compound & symmetry & system & theory & remark & result & expt. \\
\hline
ordered Sn0.25Si0.75O2 & P3m1, #156 & - & DFT (r2SCAN) & doubtful: it includes the strain energy of another functional's geometry & E_form -2.55 eV/atom & - \\
HfSnS4 & Cmmm, #65 & pressure: 0.5 GPa & DFT (PBEsol) & - & atomic volume 22.5 A^3/atom & - \\
B4PAs2Sb & R3m, #160 & - & GFN1-xTB (tight binding) & without LO-TO splitting & ω_max(Γ) 763 1/cm & - \\
gamma-GaSe & - & biaxially strained by -2% in the (0001) plane & DFT (r2SCAN) & - & computed Eg 1.72 eV & unstrained GaSe (R3m): band gap 2.1 eV (Photoluminescence) \\
ordered In0.5Al0.5As & P3m1, #156 & - & PBEsol+D3(BJ) & - & atomic volume 25.1 A^3/atom & - \\
wurtzite CdO & P63mc & +1% biaxial strain in the (0001) plane & DFT (PBEsol) & without LO-TO splitting & ω_max(Γ) 420 1/cm & unstrained CdO (rocksalt, Fm-3m): highest zone-centre phonon 262 cm⁻¹ (infrared measurements) \\
Pt3PdGeSi3 & Pm, #6 & - & PET-OMat-S (machine-learned potential) & - & E_form -0.59 eV/atom & - \\
TaNbO5 & Immm, #71 & - & hybrid DFT (HSE06) & - & computed smallest direct gap 3.391 eV & - \\
ordered Sc0.5In0.5N & Cmmm, #65 & - & PET-OMat-S (machine-learned potential) & - & B0 178 GPa & - \\
NiZnNBr & R3m, #160 & - & PBE+D3(BJ) & not the ground state & magnetic moment 0.46 μ_B/atom & - \\
InAl3P2As2 & Pmm2, #25 & biaxially strained by +3% in the (010) plane & DFT (PBEsol) & doubtful & total (electronic + ionic) dielectric constant 12.7 & - \\
La2NiTiO6 & Fm-3m, #225 & - & DFT (PBEsol) & not the ground state & computed Eg 0.81 eV & - \\
4H-SiC & - & - & rev-vdW-DF2 & - & atomic volume 10.4 A^3/atom & SiC (24-layer polytype, R3m): volume 10.37 Å³/atom (diffraction) \\
In3Ga2P5 & R3m & - & DFT (PBEsol) & - & unit-cell edge length a 4.030 angstrom; c-axis lattice parameter 49.58 angstrom; density 4.563 g/cm³; average nearest-neighbor distance 2.438 angstrom; smallest first-neighbour distance of phosphorus 2.350 angstrom; distance from P to its farthest first-shell neighbor 2.545 angstrom & - \\
MoFeGa2Ge2 & P-4m2, #115 & under uniaxial strain of +1.6% in the [100] direction & PET-OMat-S (machine-learned potential) & - & strain energy per atom 0.732 meV per atom; σ (uniaxial, tension positive) 0.894 GPa & - \\
W2TeO9 & Imma, #74 & 67% unlike-species pairs, Imma ordering & DFT (PBEsol) & doubtful: it includes the strain energy of another functional's geometry & E − E(Cmmm ordering) -10.90 meV per atom & - \\
BiTe & Fm-3m & +0.5% biaxial strain in the (110) plane & GFN1-xTB (tight binding) & - & atomic volume 30.6 A^3/atom & unstrained BiTe (Fm-3m): volume 33.85 Å³/atom (diffraction) \\
ordered Mg0.5Zn0.5O & P3m1, #156 & biaxially strained by +3% in the (0001) plane & DFT (PBEsol) & - & atomic volume 12.0 A^3/atom & - \\
2H-GaCuO2 & - & pressure: 3 GPa & GLLB-SC & - & computed smallest direct gap 2.792 eV & GaCuO2 (Pna21) at ambient pressure: band gap 1.47 eV (powder, diffuse reflectance absorption edge) \\
SnCSi2O8 & C2, #5 & pressure: 6 GPa & DFT (PBE) & doubtful & directional harmonic mean hole mass ⟨1/mh*⟩⁻¹ 3.185 m_e & - \\
Ca3SmMn4O12 & Pm, #6 & - & PBE+U & - & atomic volume 11.1 A^3/atom & - \\
Pd5Ni3 & Cmm2, #35 & - & WC & - & magnetic moment 0.51 μ_B/atom & - \\
NaCuSe & P4/nmm, #129 & under uniaxial strain of -1.2% in the [110] direction & DFT (PBEsol) & - & lowest zone-center optical phonon frequency (negative if imaginary) 48.42 1/cm & - \\
InAlO3 & Pm-3m, #221 & pressure: 9 GPa & DFT (PBE) & - & atomic volume 9.8 A^3/atom & - \\